formula, space group, system, expt., functional, remark, result
Mn2CoAl3, P4/mmm, +3% equibiaxial strain in (001), -, DFT (LDA), -, net magnetic moment 0.57 μB/atom
Sr4GeSeI2, P2/m, -, -, r2SCAN+D3(BJ), -, formation energy -1.71 eV/atom
Ga3SbAs4, P3m1, -, -, DFT-PBEsol, -, calculated band gap 0.00 eV
AgMnF3, Pm-3m, -, -, DFT-PBEsol, -, formation energy -1.58 eV/atom
PtBr2, Pa-3, in the unit cell of PdBr2, -, DFT-PBEsol, -, mean distance to the nearest neighbour 2.609 Å; mean distance from the Pt site to its 6 nearest neighbours 2.609 Å
PtSn4, Ccce, -0.5% uniaxial strain along [100], unstrained PtSn4 (Ccce): volume 23.39 Å³/atom (diffraction), DFT-PBEsol, -, volume 23.4 Å³/atom
SrRh2SiGe, P4/nmm, -, -, DFT-HSE06, -, lowest optical phonon at the zone centre (negative if imaginary) 77.63 cm⁻¹
Ti2Ru7, Fmmm, +1% [001] uniaxial strain, -, HSE12s, -, volume 14.3 Å³/atom
CaCu4P2, Cmmm, -, -, DFT-r2SCAN, -, density of states within about 0.2 eV of the Fermi level 0.264 states/eV per atom
Au4B4TeSSe6, P1, -, -, DFT-HSE06, -, calculated band gap 1.37 eV
In5Ga3P4As4, Cm, -, -, B3LYP, -, calculated band gap 1.32 eV
C4H12Br4FeP, F-43m, +2% equibiaxial strain in (001), -, DSH, -, net magnetic moment 0.23 μB/atom
TaCo2Al5, I4/mmm, -, -, DFT-HSE06, -, formation energy -0.41 eV/atom
TiMoCo3Pt3, P-4m2, -, -, DFT-r2SCAN, -, net magnetic moment 0.49 μB/atom
Co5Ni, Cmmm, -, -, r2SCAN+rVV10, -, volume 10.6 Å³/atom
K3WO4F, P-43m, -, -, DFT-HSE06, doubtful, hole mass (harmonic mean over directions) 5.506 m_e